formula; symmetry; case; functional; remark; result; lab value
tetragonal CuPS3; #136; at a pressure of 8 GPa; r²SCAN+D4; -; "lowest Γ-point phonon frequency excluding acoustic modes (imaginary reported as negative) 47.81 cm-1; mean high-frequency relative permittivity 8.096; long-wavelength index of refraction (isotropic average) 2.845"; -
tetragonal ordered Cd0.5Zn0.5Se0.25Te0.75; #115; -; r2SCAN; -; V/N 30.1 Å³/atom; -
cubic ZnW2O4; #227; (111)-plane biaxial strain: -2.25%; HISS; -; calculated band-gap energy 0.00 eV; -
tetragonal AlTiHf2; #123; -; rev-vdW-DF2; -; V/N 18.7 Å³/atom; -
tetragonal Zn4Au2Rh; #139; -; PET-OMat-S (machine-learned potential); -; "shear modulus (VRH average) 45.21 GPa; Young's modulus (Voigt–Reuss–Hill average) 119.8 GPa; second-order elastic constant C11 183.8 GPa; second-order elastic constant C12 60.66 GPa; second-order elastic constant C13 95.05 GPa; second-order elastic constant C33 157.3 GPa"; -
tetragonal lead titanate; #99; (100)-plane biaxial strain: +2%; PET-OMAD-S+D3(BJ) (machine-learned potential); -; V/N 12.4 Å³/atom; unstrained PbTiO3 (P4mm): volume 12.63 Å³/atom (diffraction)
orthorhombic HfCo2Si2; #69; -; r2SCAN; -; V/N 13.1 Å³/atom; -
MgLaCuP2; P3m1; -1.6% biaxial strain in the (11-20) plane; r2SCAN; without LO-TO splitting; highest Γ-point phonon frequency 390 cm-1; -
molybdenum trioxide-II; #11; (001)-plane biaxial strain: +3%; r²SCAN+rVV10; -; "longest center-to-vertex distance in the O coordination polyhedron 1.980 Å; strain along the (001) plane normal -3.844 %"; -
Mo2C; P-3m1; -; HSE06; -; calculated band-gap energy 0.00 eV; Mo2C (phase not stated): band gap 0 eV (a metal, no gap)
rhombohedral CuAgBa2; #160; (11-20)-plane biaxial strain: -3%; r2SCAN; -; strain along the (11-20) plane normal 2.077 %; -
Ta3Mo2; I4/mmm; -; HLE17; -; density of electronic states g(E) within roughly 0.2 eV on either side of the Fermi level 0.784 states/eV per atom; -
cubic ordered MgS0.25Se0.75; #221; +0.8% [110] uniaxial strain; PBEsol; -; lowest Γ-point phonon frequency excluding acoustic modes (imaginary reported as negative) 79.63 cm-1; -
tetragonal GaIn2N3; #119; -; LDA; -; V/N 13.8 Å³/atom; -
rhombohedral Al3Pt; #166; -; r2SCAN; -; "D_calc 7.350 g cm⁻³; mean NN distance 2.640 Å; a 2.944 Å; lattice parameter c 24.93 Å; mean bond length between the Al site and its 12 nearest neighbours 2.829 Å"; -
monoclinic magnesium metastannate (MgSnO3); #11; -; DSH; -; calculated band-gap energy 5.86 eV; MgSnO3 (phase not stated): optical gap 3.38 eV (film, direct allowed, spray-deposited from 1:1 Mg:Sn solution, annealed at 500 C, Tauc plot)